We ran DFT (LDA) on orthorhombic Pb3Ni2O5 (space group Cmmm, no. 65) and found that its theoretical VBM–CBM gap is 0.00 eV. We ran DFT-PBEsol on triclinic Al4B2N2As3P (space group P1, no. 1) (at 15 GPa) and found that its theoretical VBM–CBM gap is 0.00 eV. When monoclinic MgSbTe2Br (space group C2/m, no. 12) (on the lattice of MgSbTe2I) is calculated with hybrid DFT (HSE06), the theoretical VBM–CBM gap is 1.71 eV. We ran hybrid DFT (HSE06) on cubic SiN2 (space group Pa-3, no. 205) (+1.2% biaxial strain in the (001) plane) and found that its theoretical VBM–CBM gap is 6.73 eV. We ran hybrid DFT (HSE06) on rhombohedral KRhF6 (space group R-3, no. 148) (remark: doubtful: the cells may differ in a second way, such as a distortion that only some of them made, so their differences needn't come from the stated change) and found that its theoretical VBM–CBM gap is 1.85 eV. When orthorhombic YNi2Ga2 (space group Fddd, no. 70) is calculated with hybrid DFT (HSE06), the theoretical VBM–CBM gap is 0.00 eV. When monoclinic Nb2Au (space group C2/m, no. 12) is calculated with hybrid DFT (HSE06), the theoretical VBM–CBM gap is 0.00 eV. When orthorhombic SrAuSn2 (space group Cmcm, no. 63) (+2% uniaxial strain along [100], other dimensions held) is calculated with vdW-DF3-opt1, the theoretical VBM–CBM gap is 0.00 eV. When chalcopyrite magnesium silicon arsenide (-3% biaxial strain in the (100) plane) is calculated with r2SCAN0, the theoretical VBM–CBM gap is 2.45 eV. Experimentally, unstrained MgSiAs2 (I-42d) has an optical gap of 1.83 eV (at an unstated temperature). We ran DFT (LDA) on rhombohedral Li7NbO6 (space group R3, no. 146) and found that its theoretical VBM–CBM gap is 3.76 eV. When tetragonal Sr5Ag (space group P4/mmm, no. 123) (-2% biaxial strain in the (100) plane) is calculated with HISS, the theoretical VBM–CBM gap is 0.00 eV. When orthorhombic Ir3Fe (space group Cmcm, no. 63) (+1% biaxial strain in the (001) plane) is calculated with DFT (r2SCAN), the theoretical VBM–CBM gap is 0.00 eV. When monoclinic RbCr5S8 (space group C2/m, no. 12) (+1.5% biaxial strain in the (001) plane, other dimensions held) is calculated with DFT (r2SCAN), the theoretical VBM–CBM gap is 0.84 eV. When rhombohedral rhenium hexafluoride (space group R-3, no. 148) is calculated with HSE06+D3(BJ), the theoretical VBM–CBM gap is 1.85 eV. We ran DD-r2SCANH on trigonal Al5InP2As4 (space group P3m1, no. 156) and found that its theoretical VBM–CBM gap is 1.61 eV. We ran hybrid DFT (HSE06) on orthorhombic ordered Cs2AgP0.5As0.5 (space group Amm2, no. 38) (-1.6% biaxial strain in the (100) plane) and found that its theoretical VBM–CBM gap is 1.64 eV. We ran hybrid DFT (HSE06) on monoclinic Cu2HgSiSSe3 (space group Cm, no. 8) and found that its theoretical VBM–CBM gap is 1.17 eV. When triclinic Li2SOH2 (space group P1, no. 1) (P1 order with 58% unlike pairs) is calculated with DSH, the theoretical VBM–CBM gap is 6.33 eV. When triclinic Y3CuO6 (space group P-1, no. 2) is calculated with hybrid DFT (HSE06), the theoretical VBM–CBM gap is 2.21 eV. When monoclinic BaMg2Si2O7 (space group C2/c, no. 15) (+2% uniaxial strain along [100]) is calculated with DD-r2SCANH, the theoretical VBM–CBM gap is 8.52 eV. When orthorhombic SiGe10C3 (space group Imm2, no. 44) is calculated with DFT (r2SCAN), the theoretical VBM–CBM gap is 0.00 eV. We ran DFT-PBEsol on tetragonal Y4TiN5 (space group I4/m, no. 87) and found that its theoretical VBM–CBM gap is 0.00 eV. When monoclinic ordered TiS0.5Te0.75Se0.75 (space group Pm, no. 6) is calculated with rVV10 (remark: doubtful: the gap is so narrow that the bands may be crossed or inverted), the theoretical VBM–CBM gap is 0.07 eV. We ran hybrid DFT (HSE06) on monoclinic Si5Se5S (space group Cm, no. 8) (on the lattice of Ge5Se5S) and found that its theoretical VBM–CBM gap is 0.00 eV. When triclinic Au5SbS4 (space group P-1, no. 2) is calculated with DFT (r2SCAN), the theoretical VBM–CBM gap is 0.00 eV. We ran DFT-PBEsol on Zn7S3Se4 (space group Imm2) and found that its theoretical VBM–CBM gap is 1.34 eV. We ran GW (G₀W₀@PBE) on beta-beryllium oxide and found that its theoretical VBM–CBM gap is 9.96 eV. As measured, BeO (wurtzite, P63mc) has a band gap of 10.6 eV. When Hg2SO4 (space group P2/c) (+2.4% biaxial strain in the (001) plane) is calculated with HSE06@PBE, the theoretical VBM–CBM gap is 2.86 eV. We ran DFT (r2SCAN) on monoclinic Ca5Pt4 (space group C2/m, no. 12) (+2.25% biaxial strain in the (001) plane) and found that its theoretical VBM–CBM gap is 0.00 eV. We ran LDA (VWN) on monoclinic cadmium metaniobate (space group C2/m, no. 12) and found that its theoretical VBM–CBM gap is 3.33 eV. When magnetite (iron(II,III) oxide) (space group Fd-3m, no. 227) is calculated with MS-PBEl, the theoretical VBM–CBM gap is 0.00 eV. When orthorhombic Sr2Bi2Se7 (space group Imma, no. 74) is calculated with hybrid DFT (HSE06), the theoretical VBM–CBM gap is 0.00 eV.